| Formula | Symmetry | System | experiment | Functional | Mean atomic volume [A^3/atom] |
|---|---|---|---|---|---|
| Ca2ZnTe3 | P6322 | - | - | GGA-PBEsol | 28.9 |
| orthorhombic KMg2InSe2S2 | Fmm2 | - | - | GGA-PBEsol | 26.8 |
| Nb5Mo | Cmmm | -3.6% uniaxial strain along [010] | - | r²SCAN | 17.5 |
| orthorhombic ZrNi5 | Cmmm | uniaxial [010] strain of +1.6% | - | HISS | 11.9 |
| CsKBrI | R3m | +2% uniaxial strain along [0001] | - | r²SCAN | 46.8 |
| tetragonal TiSiC2 | P-4m2 | - | - | GGA-PBEsol | 11.6 |
| tetragonal Ga4PAs2Sb | I-4 | - | - | LDA | 23.0 |
| CdZn6S7 | R3m | - | - | HSE | 20.7 |
| Sc2Pd2PBiO2 | P4mm | - | - | r²SCAN | 17.0 |
| TaMo5 | Cmmm | - | - | r2SCAN+SOC | 16.0 |
| monoclinic Hf2TaN3 | C2/m | - | - | vdW-DF3-opt2 | 11.2 |
| ZrNi6Al | P4/mmm | - | - | GGA-PBEsol | 11.7 |
| orthorhombic Pb3Si2C3 | Fmm2 | - | - | r2SCAN+SOC | 19.7 |
| tetragonal Co2AlSi | P4/mmm | - | - | optB88-vdW | 11.1 |
| tetragonal Zr5Ni3 | P4/mmm | - | - | HSE | 18.0 |
| tetragonal ZnIn2Se4 | P-42m | +1% equibiaxial strain in (001) | unstrained ZnIn2Se4 (I-4): volume = 26.60 Å³/atom (diffraction) | GGA-PBEsol | 26.7 |